Compound & Symmetry & System & Method & Remark & Result & experiment \\
\hline
ZnMn2O4 & I41/amd & - & HSE06 & - & ΔE$_f$ -1.85 eV per atom & formation enthalpy -1337 kJ/mol (hetaerolite, 298.15 K) \\
Ba$_2$PbO$_4$(011) surface & Pbam, orthorhombic & - & r2SCAN & - & E$_{surf}$ 0.58 J/m² & - \\
K$_3$NaSe$_2$(100) surface & P2$_1$/m, monoclinic & - & r²SCAN+rVV10 & - & E$_{surf}$ 0.31 J/m² & - \\
Gd$_4$Mo$_4$O$_{11}$ & Pbam, orthorhombic & - & r2SCAN & - & calculated density 8.02 g/cm³; energy above the lowest-energy combination of other phases -43 meV/atom; cohesive energy E$_c$ 6.57 eV per atom & - \\
Zr$_4$C$_3$ & C2/m, monoclinic & - & r2SCAN & - & average volume per atom 15.0 Å3/atom & - \\
Pd$_5$AuIn$_3$ & P6$_3$/mcm, hexagonal & - & LDA & - & computed E$_g$ 0.00 eV & - \\
TaO2 & P21/c & - & r2SCAN & - & shear modulus of elasticity 96 GPa; Young's modulus (Y) 255 GPa & - \\
BaMg8Zn15S24 & P1 & - & r²SCANh & - & computed energy gap including spin-orbit interaction 3.74 eV; calculated density 3.39 g/cm³; energy above the lowest-energy combination of other phases 55 meV/atom & - \\
LiPtGa$_2$ & Fm$\bar{3}$m, cubic & - & r2SCAN & - & shear modulus of elasticity 34 GPa; Young's modulus (Y) 93 GPa & - \\
NbTeSe & R3m & - & r²SCAN+D4 & - & shear modulus of elasticity 24 GPa; Young's modulus (Y) 60 GPa & - \\
Magnéli phase V$_4$O$_7$ & - & - & r²SCAN+U & - & volume expansion upon Li insertion 1.7 %; average open-circuit voltage (OCV) for Li insertion 1.94 V; ΔE vs. competing phases (Li-filled host) 34 meV/atom; lithium atoms accommodated per host formula unit 0.5; average binding energy E$_b$ of Li inserted into the lattice voids 1.94 eV & - \\
BiScO$_2$ & P6$_3$/mmc, hexagonal & - & r2SCAN & - & shear modulus of elasticity 46 GPa; Young's modulus (Y) 124 GPa & - \\
Cs2AgIn3F12 & R-3m & - & r²SCAN+rVV10 & - & average volume per atom 18.1 Å3/atom & - \\
CaTiMo(PO4)3 & R3c & - & r²SCAN+U & - & net spin moment 0.00 Bohr magnetons per atom & - \\
Ag$_2$In$_2$TeS$_3$ & C2, monoclinic & - & r2SCAN & - & average volume per atom 26.7 Å3/atom & - \\
Cr$_4$GaAlC$_2$(0001) surface & P$\bar{6}$m2, hexagonal & - & r2SCAN & - & E$_{surf}$ 2.31 J/m² & - \\
NaGaTe2 & #140 & - & r²SCAN+rVV10 & - & calculated density 5.08 g/cm³; energy above the lowest-energy combination of other phases -2 meV/atom; cohesive energy E$_c$ 2.99 eV per atom & - \\
orthorhombic ZnSiN$_2$ & Pna2$_1$, orthorhombic & - & r2SCAN & - & ΔE$_f$ -0.96 eV per atom & - \\
Mg$_{15}$PdHf$_8$O$_{32}$ & P1, triclinic & - & HSE06 & - & computed E$_g$ 3.31 eV & - \\
Th5Pd2 & C2/c & (100) surface & LDA & - & E$_{surf}$ 1.44 J/m² & - \\
YFeSi$_2$ & P2$_1$/m, monoclinic & - & r2SCAN & - & bulk modulus B 103 GPa & - \\
MgHg2Se3 & Cc & - & r²SCAN+rVV10 & - & average volume per atom 27.9 Å3/atom & - \\
fluorite-type AuIn$_2$ & - & - & r²SCAN+rVV10 & - & net spin moment 0.00 Bohr magnetons per atom & - \\
NiGaAlO$_4$(001) surface & Imma, orthorhombic & - & r2SCAN & may be polar & E$_{surf}$ 1.96 J/m² & - \\
BaAl$_2$O$_4$ & Pnma, orthorhombic & - & HSE06 & - & computed direct band gap 4.41 eV; computed energy gap including spin-orbit interaction 4.41 eV & BaAl2O4 (P63): band gap 5.8 eV (approximate), optical gap 6.5 eV (roughly, at 10 K, by ultraviolet excitation spectroscopy, on a powder) \\
SrZn2O3 & Cmc21 & - & HSE06 & - & computed E$_g$ 3.31 eV & - \\
In$_3$VO$_6$(111) surface & Ia$\bar{3}$, cubic & - & r²SCAN+U & - & E$_{surf}$ 1.03 J/m² & - \\
KSi$_2$N$_3$ & Cmc2$_1$, orthorhombic & - & r2SCAN & - & computed E$_g$ 4.28 eV & - \\
La$_3$HgN & Pm$\bar{3}$m, cubic & - & r2SCAN & - & average volume per atom 26.6 Å3/atom & - \\
Mn$_3$WO$_6$(11$\bar{2}$0) surface & R$\bar{3}$, rhombohedral & - & r²SCAN+U & with the H2O split & adsorption energy E$_{ads}$ of H$_2$O on a surface metal or metalloid cation -1.74 eV & - \\
Ti(CO3)2 & Pa-3 & - & r²SCAN+rVV10 & - & calculated density 2.67 g/cm³; energy above the lowest-energy combination of other phases 38 meV/atom; cohesive energy E$_c$ 6.17 eV per atom & - \\
half-Heusler TiNiSn & - & - & a search for surface states (r²SCAN) & - & computed intrusion of empty surface bands into the bulk gap 0.06 eV; computed band gap narrowing due to occupied surface states 0.02 eV; computed total extent of surface states into the band gap 0.08 eV & - \\